According to PBEsol, fcc Y has a mean atomic volume of 30.7 Å³/atom. In the lab, Y (P63/mmc) shows a volume of 33.79 Å³/atom (diffraction).